Computed values

NaLiMn3O6 (C2), +3% uniaxial strain along [100] by PBEsol → net magnetization 0.45 Bohr magnetons per atom
V$_{2}$MnCrO$_{8}$ (C2/m), under biaxial strain of +1% in the (001) plane by LDA → net magnetization 0.58 Bohr magnetons per atom
CrKS$_{2}$ (R$\bar{3}$m), at the lattice parameters of KTiS$_{2}$ by PBE → net magnetization 0.75 Bohr magnetons per atom
K2OsI5Br (I4mm) by PBEsol → net magnetization 0.22 Bohr magnetons per atom
MnCoPd3Pt3 (Pmm2), on the lattice of MnCoPd3Ni3 by PW91 → net magnetization 0.90 Bohr magnetons per atom
CoAg (P-6m2), -3% uniaxial strain along [11-20], other dimensions held by PBE → net magnetization 0.86 Bohr magnetons per atom
high-temperature hexagonal CsCuCl3 (P63/mmc), on the lattice of CsCuBr3 by PBEsol (remark: doubtful) → net magnetization 0.20 Bohr magnetons per atom
VAlO$_{3}$ (Pm$\bar{3}$m) by PBEsol → net magnetization 0.40 Bohr magnetons per atom
TiCsBr$_{3}$ (P6$_{3}$/mmc) by PBEsol → net magnetization 0.23 Bohr magnetons per atom
orthorhombic BaCaCr4O8 (Cmc2_1, no. 36) by PBE+U → net magnetization 0.00 Bohr magnetons per atom
Co$_{8}$SrP$_{5}$ (Pmmn) by PBE → net magnetization 0.00 Bohr magnetons per atom
AlFe$_{2}$Mn (R$\bar{3}$m) by WC → net magnetization 0.00 Bohr magnetons per atom; vs observed: AlFe2Mn (L21): saturation moment per atom = 0.395 μB (spontaneous magnetisation at 4.2 or 5 K)
cubic perovskite FeBaO$_{3}$, ferromagnetic order by r2SCAN → net magnetization 0.80 Bohr magnetons per atom; vs observed: FeBaO3 (cubic perovskite, Pm-3m): saturation moment per atom = 0.7 μB (powder, in a saturating field, magnetisation)
Ga$_{4}$NiFeLa$_{2}$ (Amm2), under biaxial strain of +3.6% in the (001) plane by vdW-DF-C09 → net magnetization 0.28 Bohr magnetons per atom
Co$_{6}$Mn$_{2}$As$_{2}$P (Pmmn) by PBE → net magnetization 0.95 Bohr magnetons per atom
Fe$_{2}$BiScO$_{6}$ (R3), ferromagnetic order by PBEsol → net magnetization 1.00 Bohr magnetons per atom
Ir3Co5 (Fmm2), -1.2% biaxial strain in the (100) plane by PBEsol (remark: doubtful) → net magnetization 0.96 Bohr magnetons per atom
NbFePb$_{2}$O$_{6}$ (Fm$\bar{3}$m), ferromagnetic (111) planes stacked antiferromagnetically by PBE → net magnetization 0.00 Bohr magnetons per atom
Li4TiV3O10 (P-4m2) by r2SCAN → net magnetization 0.17 Bohr magnetons per atom
Fe$_{2}$Mo$_{4}$B (Fd$\bar{3}$m) by PBE → net magnetization 0.48 Bohr magnetons per atom
SnRuSr$_{2}$O$_{6}$ (I4/m), +1.5% [110] uniaxial strain, lateral dimensions fixed by PBE (remark: not the ground state) → net magnetization 0.20 Bohr magnetons per atom
FeLiRbO$_{2}$ (C2/m) by r2SCAN → net magnetization 0.00 Bohr magnetons per atom
Re4STe7 (P3m1) by MS2 (remark: doubtful) → net magnetization 0.19 Bohr magnetons per atom
CoMo$_{3}$ (P4/mmm), at the lattice parameters of Fe$_{3}$Co by vdW-DF-C09 → net magnetization 0.16 Bohr magnetons per atom
Co5Pd3Si2Ge2 (Pmm2) by PBE → net magnetization 0.15 Bohr magnetons per atom
NbHf$_{4}$CrN$_{6}$ (P$\bar{3}$m1), uniaxial [0001] strain of +1.2% by r2SCAN+rVV10 → net magnetization 0.17 Bohr magnetons per atom
ZnCoO$_{2}$ (P3m1) by PW91 (remark: not the ground state) → net magnetization 0.72 Bohr magnetons per atom
NiVSi (F$\bar{4}$3m) by r2SCAN → net magnetization 0.33 Bohr magnetons per atom
CoMnB$_{2}$ (Pmn2$_{1}$) by r2SCAN → net magnetization 0.55 Bohr magnetons per atom; vs observed: Co0.5Mn0.5B (alloy, Pnma): saturation moment per atom = 0.4245 μB (VSM)
SnIn$_{2}$CuO$_{6}$ (P$\bar{6}$m2), under biaxial strain of +0.5% in the (0001) plane by PBEsol → net magnetization 0.10 Bohr magnetons per atom
Fe5Pt3Ni2 (P2/m) by LDA (remark: doubtful) → net magnetization 1.53 Bohr magnetons per atom
Ni$_{3}$Pd$_{2}$RuFe$_{2}$ (Pmm2), under biaxial strain of -0.75% in the (010) plane by PW91 → net magnetization 1.21 Bohr magnetons per atom